With r2SCANh, we obtain for Tb3Fe5O12 [Ia-3d] (remark: 4f moments left out) a spin moment of Fe of 3.97 μB.
Calculations on orthorhombic Ag$_{2}$PdO$_{2}$ (silver palladium oxide) [Immm, no. 71] with r2SCAN0 yield a lattice constant a of 3.004 Å, a lattice constant b of 4.514 Å and a lattice constant c of 10.019 Å. Measurements on it find a = 3.008 Å (X-ray powder diffraction, on the paper's own axes).
Calculations on tetragonal Na$_{2}$MnGe$_{2}$Se$_{6}$ [I4/mcm, no. 140] with r2SCAN+D4 yield an energy of formation of -0.76 eV per atom.
With PBE+D3, we obtain for alpha-TiPd a spin moment of Ti of 0.00 μB.
Calculations on diaspore (AlO(OH)) [Pnma] with RPBE yield a calculated band gap of 5.30 eV.
With optB88-vdW, we obtain for triclinic AgPd(IO$_{3}$)$_{3}$ [P$\bar{1}$, no. 2] a volume of 15.6 Å³ per atom. Measurements on it find a volume of 15.61 Å³/atom (173 K, diffraction).
With revTPSS, we obtain for cubic Laves phase NbCo$_{2}$ a volume of 12.3 Å³ per atom. In the lab, it shows a volume of 12.95 Å³/atom (diffraction).
With evGW0, we obtain for defect chalcopyrite cadmium indium telluride [I$\bar{4}$, no. 82] (geometry optimized at the r²SCAN+rVV10 level) a calculated least direct gap of 1.96 eV. When it is measured, the smallest direct gap is 1.25 eV (293 K, unpolarized, optical absorption).
Calculations on Ruddlesden-Popper distrontium titanate with r2SCAN+D3 yield a static permittivity of 51.0. As measured, it has a static permittivity of 39.41 (tetragonal Ruddlesden-Popper n=1, ceramic, Hakki-Coleman dielectric resonator).
Calculations on orthorhombic calcium metastannate [Pnma, no. 62] with revPBE+D3 yield a volume of 12.6 Å³ per atom. In experiments on it, the volume is 12.42 Å³/atom (diffraction).
With rVV10, we obtain for CaMg2Bi2 [P-3m1] an energy of formation of -0.54 eV per atom.
With DFT-HSE06, we obtain for monoclinic potassium orthotungstate [C2/m, no. 12] an energy of formation of -2.20 eV per atom. Experimentally, K2WO4 (C2/m) has a formation enthalpy of -1510.3 kJ/mol, or -2.2362 eV/atom.
Calculations on Nb2AlC MAX phase [P63/mmc] with vdW-DF2 (remark: without LO-TO splitting) yield a top optical phonon of 573 cm⁻¹.
With r2SCAN+D3, we obtain for orthorhombic Ba$_{2}$YInTe$_{5}$ (barium yttrium indium telluride) [Cmc2$_{1}$, no. 36] a lattice constant a of 4.543 Å, a lattice constant b of 20.249 Å and a lattice constant c of 14.205 Å. Experiment gives it a = 4.514, b = 20.087, c = 14.093 Å (153 K, X-ray diffraction, on the paper's own axes).
Calculations on cubic dimagnesium silicide with DFT-HSE06 yield a bulk modulus of 58 GPa. In experiments on Mg2Si (Fm-3m), the bulk modulus is 57 GPa.
With rev-vdW-DF2, we obtain for A15 trimolybdenum silicide [Pm$\bar{3}$n, no. 223] an isotropic shear modulus of 131 GPa, an isotropic Young's modulus of 336 GPa, an isotropic Poisson's ratio of 0.282, an elastic constant C11 of 480 GPa, an elastic constant C12 of 144 GPa and an elastic constant C13 of 144 GPa. In experiments on it, the Young's modulus is 295 GPa (A15) and the C11 is 505 GPa (single crystal, nanoindentation).
Calculations on cubic tricopper nitride with RPBE yield a highest phonon at Γ with LO-TO splitting of 606 cm⁻¹ and a LO phonon at Γ of 606 cm⁻¹.
Calculations on triclinic Ba$_{6}$Al$_{4}$(B$_{6}$O$_{13}$)(B$_{6}$O$_{14}$)(BO$_{3}$)$_{2}$ [P$\bar{1}$, no. 2] (based on the r2SCAN crystal structure) with LAK yield a calculated least direct gap of 4.96 eV.
Calculations on hexagonal close-packed osmium with r2SCANh yield an isotropic shear modulus of 297 GPa, an isotropic Young's modulus of 731 GPa, an isotropic Poisson's ratio of 0.230, an elastic constant C11 of 822 GPa, an elastic constant C12 of 246 GPa and an elastic constant C13 of 247 GPa. As measured, Os (P63/mmc) has a shear modulus of 275.2 GPa (single crystal, Hill average of measured single-crystal constants), a Young's modulus of 620 GPa (hexagonal, 298 K), a Poisson's ratio of 0.25 (hcp), a C11 of 749.5 GPa (single crystal, 300 K), a C12 of 229.9 GPa (single crystal, 300 K) and a C13 of 217.8 GPa (single crystal, 300 K).
Calculations on antifluorite disodium selenide with optB86b-vdW yield a calculated band gap of 2.05 eV.
With r2SCAN+D3, we obtain for monoclinic KEuPSe$_{4}$ [P2$_{1}$/m, no. 11] an energy of formation of -1.17 eV per atom.
With vdW-DF3-opt2, we obtain for hcp technetium [P6$_{3}$/mmc, no. 194] a longitudinal speed of sound of 6.65 km/s, a transverse speed of sound of 3.55 km/s and a Debye temperature of 487 K. As measured, it has a longitudinal speed of sound of 6220 m/s (hcp, polycrystal, 298 K), a transverse speed of sound of 3270 m/s (hcp, polycrystal, 298 K) and a Debye temperature of 411 K (A3).
With vdW-DF3-opt2, we obtain for HoVO4 [I41/amd] (remark: 4f levels left out) a calculated band gap of 2.88 eV. As measured, it has a band gap of 3.79 eV (optical absorption).
With r2SCAN+rVV10 with independent particles and HSE06's gap, where absorption reaches 1 per μm, we obtain for chalcopyrite LiGaTe2 [I-42d] (on the r2SCAN+rVV10 structure) (remark: by direct transitions alone, 0.25 eV above the indirect gap) a calculated optical gap of 2.75 eV. Experiment gives LiGaTe2 (I-42d) a band gap of 2.31 eV (chalcopyrite).